Calculations on Nb3Ta2C5 in Immm (-0.75% axial strain in the [100] direction) with PET-OMAD-S (machine-learned potential) yield a V/N of 11.0 Å³/atom. Calculations on PbBiBa2O6 in C2/m with SevenNet-l3i5 (machine-learned potential) yield a V/N of 16.9 Å³/atom. Calculations on SnGeSi2O8 in Pmmm with DFT (PBE) yield a V/N of 9.7 Å³/atom. With DFT (PBEsol), we obtain for CuScW2O8 in P2 a V/N of 11.3 Å³/atom. Calculations on scandium thiophosphate (ScPS4) in I-4 with DFT-LDA yield a V/N of 20.5 Å³/atom. With AM05, we obtain for B2 CuPd in Pm-3m a V/N of 12.8 Å³/atom. When CuPd (Pm-3m) is measured, the volume is 13.34 Å³/atom (diffraction). With DFT (PBEsol), we obtain for γ-Si3N4 in Fd-3m (at 4.5 GPa) a V/N of 8.2 Å³/atom. Experimentally, Si3N4 (P63/m) at ambient pressure has a volume of 10.40 Å³/atom (295 K, diffraction). With DFT (PBE), we obtain for W3Ti in Ama2 a V/N of 16.4 Å³/atom.